Computed values

compound, space group, case, expt., method, theoretical band gap [eV]
B4P3Sb, P3m1, "+1% uniaxial strain along [1-100], other dimensions held", -, HSE, 0.61
HfSnS2Se2, Cm, -4.5% uniaxial strain along [001], -, r2SCAN+D3(BJ), 0.00
ScAgZnAl, F-43m, +2% biaxial strain in the (001) plane, -, r2SCAN+rVV10, 0.00
MgRuIrGe, F-43m, -, -, r2SCAN+SOC, 0.00
BaTiS3, R-3c, -, "BaTiS3 (quasi-1D hexagonal, P63cm): band gap 0.35 eV (polarised infrared transmission)", PBEsol+DMFT, 0.29
In4NP2As, R3m, at 4 GPa, -, r²SCAN, 0.00
Li2AlInSeS3, P1, -, -, r²SCAN, 3.22
ZnMoN2, P63mc, +1% biaxial strain in the (10-10) plane, -, GGA-PBEsol, 0.00
Na3LiBe2S4, Cm, -, -, optB88-vdW, 3.81
CoNiB, Fmmm, -, -, HSE, 0.00
BaSrPdAg, Amm2, -, -, HSE03, 0.00
TiMoN2, Pmmn, -, -, r²SCAN, 0.00